Simulation summary

Formula  Symmetry  System  Method  Remark  Result  lab value
Hg3Zn3Se3Te2S  P31m, trigonal  -  GGA-PBE  -  cell volume per atom 28.2 Å³ per atom  -
Al2O3  R3m  (11-20) surface, 9.0 Å film  HSE06@PBE  -  electron affinity χ 2.94 eV  Al2O3 (phase not stated): electron affinity = 1 eV
periclase (MgO)  -  (110) face, 7.5 Å thin film  rigid-ion Morse (force field)  -  E_surf 2.02 J m-2  MgO (Fm-3m): surface energy = 1.2 J/m² (298 K)
ordered SnGe0.5Si3.5C  Cm, monoclinic  -  GGA-PBE  -  heat of formation 0.43 eV per atom  -
In3PAsSb  Imm2, orthorhombic  -  PBE+D3(BJ)  doubtful: it includes the strain energy of another functional's geometry  heat of formation -0.11 eV per atom  -
AlB2P3  P3m1, trigonal  (11-20) face, 6.8 Å thin film  r²SCAN  doubtful: it includes the strain energy of another functional's geometry  E_surf 1.00 J m-2  -
Ti3O2  R-3c  -  PBE+D2  doubtful  density of states within about 0.2 eV of the Fermi energy 0.314 states/eV per atom  -
Co3Se4  C2/m  (001) surface, 10.6 Å film  GGA-PBEsol  -  D(EF) 0.875 states/eV per atom; spin polarisation of the electronic states near the Fermi level 5.78 %; largest on-site spin moment 0.267 μB  -
ordered Hf0.5Zr0.5O2  P-4m2, tetragonal  V_Hf^{×}, 24-atom supercell  B3LYP  -  calculated width of the largest electronic gap close to EF 2.928 eV; calculated gap between the highest occupied and lowest unoccupied levels 2.205 eV; total spin magnetic moment of the cell 4 μB; largest on-site spin moment 0.682 μB  -
ScCu2InO4  C2/m, monoclinic  (010) face, 8.1 Å thin film  GGA-PBEsol  -  ionization energy 4.31 eV  -
BN  -  2D form  rVV10  -  ionization energy 5.83 eV  -
ordered Al0.75In0.25P0.25As0.75  Pmm2, orthorhombic  -  GGA-PBEsol  -  formation energy referenced to the Pmm2 phases of In4PAs3 and Al4PAs3 7.711 meV/atom  -
Sc2InN3  Immm, orthorhombic  (001) face, 19.4 Å thin film  LDA  -  electron affinity χ 3.25 eV  -
WTeS  C2/m, monoclinic  2D form, 1 layer thick  PBE+D3(BJ)  -  energy of cleavage 0.58 J m-2  -
ordered Hf0.5Ti0.5O2  Pc, monoclinic  -  GGA-PBEsol  -  closest atom–atom distance 1.876 Å  -
epsilon-MoO3  -  2D form, 3-layer  PBE0@PBE  -  electron affinity χ 5.97 eV  MoO3 (Pnma): electron affinity = 6.4 eV
AlBAs2  R3m, rhombohedral  (11-20) face, 16.7 Å thin film  HSE06@PBE  -  ionization energy 5.01 eV  -
TaP4  P4/mmm, tetragonal  (101) face, 8.1 Å thin film  GGA-PBEsol  -  E_vac − EF 4.68 eV  -
PtSSe  P2_1/m, monoclinic  2D form, 1 layer thick  r2SCAN+D3(BJ)  -  ionization energy 6.17 eV  -
ordered In0.5Al0.5As0.5P0.5  Pmm2, orthorhombic  P_As^{×}, 32-atom cell, chemical potentials of the pure elements  GGA-PBEsol  -  defect formation energy -0.16 eV  -
ZnSiP2  R3m, rhombohedral  (11-20) face, 7.6 Å thin film  GGA-PBEsol  -  mean nearest-neighbour distance 2.226 Å; distance between the top and bottom atomic planes of the slab 6.669 Å; closest atom–atom distance 2.144 Å  -
InLiO  P4/mmm  neutral O vacancy, under -1.5% of biaxial strain in the (001) plane (on the ordered crystal's own axes), 24-atom cell  GGA-PBEsol  -  average outward displacement of the defect's nearest neighbors 0.155 Å; maximum host-atom displacement 0.186 Å  -
TaWS4  P-6m2  I substituting for S (next to 3 Ta), 1 in 16  GGA-PBEsol  doubtful: it includes the strain energy of another functional's geometry  ΔE_sub 0.73 eV  -
eta-AuSn4  Ccce, orthorhombic  (001) face, 6.5 Å thin film  r²SCAN  -  E_surf 0.43 J m-2  -
Heusler Co2MnGa  -  -  GGA-PBEsol  -  cell volume per atom 11.2 Å³ per atom  -
ordered Ge0.5Sn0.5O2  C2, monoclinic  -  HSE06@PBE  -  calculated energy band gap 4.40 eV  -
ordered In0.5Ga0.5S0.5Se0.5  -  2D form  PBEsol+D3  -  ionization energy 5.93 eV  -
YNi2Si2  I4/mmm, tetragonal  (100) face, 5.9 Å thin film  GGA-PBEsol  -  E_surf 2.03 J m-2  -
MoSSe  P-3m1, trigonal  with -3% equibiaxial strain parallel to (0001) in the ordered crystal's frame  PBE+D3(BJ)  -  calculated width of the largest electronic gap close to EF 0.642 eV; calculated gap between the highest occupied and lowest unoccupied levels 0.642 eV  MoSSe (P3m1): optical gap = 1.68 eV (film, 1 layer, photoluminescence)
MoSTe  -  2D form  LAK  doubtful  electron affinity χ 4.93 eV  -
Ti3CN2  C2/c  -  MACE-MPA-0 (machine-learned potential)  -  cell volume per atom 9.7 Å³ per atom  -
alpha-LiAlO2  R-3m  (11-20) surface, 5.7 Å film  MACE-MPA-0 (machine-learned potential)  -  E_surf 1.82 J m-2  -